crystal  symmetry  case  functional  remark  result  experiment
CoPtSi4  P4/mmm  -  PBEsol+DMFT  -  largest screened d-shell local moment in the paramagnetic phase 0.000 Bohr magnetons; maximum instantaneous local moment of a d shell 1.281 Bohr magnetons; mass enhancement factor 1.042  -
YInCO  R-3m  -  DFT-PBEsol  -  hole effective mass (harmonic mean over directions) 0.251 m₀; modulus of rigidity (Hill average) 73.93 GPa; VRH Young's modulus 188.0 GPa; c11 272.5 GPa; c12 71.35 GPa  -
rock-salt gallium mononitride  -  +2% axial strain along [001] at fixed cross-section  DFT-HSE06  -  calculated band gap 1.64 eV  unstrained GaN (phase not stated): band gap = 3.5 eV (300 K, direct, approximate)
germanium(IV) oxide (GeO2)  Ibam  -  DD-PBE0+SOC  -  calculated smallest valence-to-conduction band gap at the same k-point 7.303 eV  GeO2 (rutile, P42/mnm): band gap = 4.68 eV (10 K, optical absorption)
MgSnSeO6  P312  -  DFT-HSE06  -  calculated band gap 3.73 eV  -
Ge2S3Te  P3m1  -  rVV10  -  lowest zone-center optical phonon frequency (negative if imaginary) 26.88 cm⁻¹  -
MoPt3  Pmmm  -  SG4  -  volume 14.9 Å3/atom  -
TaNb3V6Al2  R3m  -  DFT-PBEsol  -  polycrystalline longitudinal sound velocity 6.087 km/s; shear sound speed (polycrystalline) 3.090 km/s; Debye temperature from elastic wave velocities 419.6 K  -
Al4P3As  I-42m  -  DFT-PBEsol  -  volume 21.0 Å3/atom  -
TiNi3In2  P4/mmm  -  r2SCAN+SOC  -  volume 14.5 Å3/atom  -
Cu4SnSiS6  Cm  -  DFT-r2SCAN  without LO-TO splitting  highest Γ-point phonon frequency 523 cm⁻¹  -
MgZn3S3Se  Amm2  biaxially strained by -3% in the (001) plane, cell otherwise fixed  DFT-r2SCAN  -  lowest zone-center optical phonon frequency (negative if imaginary) 58.59 cm⁻¹; mean clamped-ion dielectric constant 5.213; n_∞ (orientational average) 2.283  -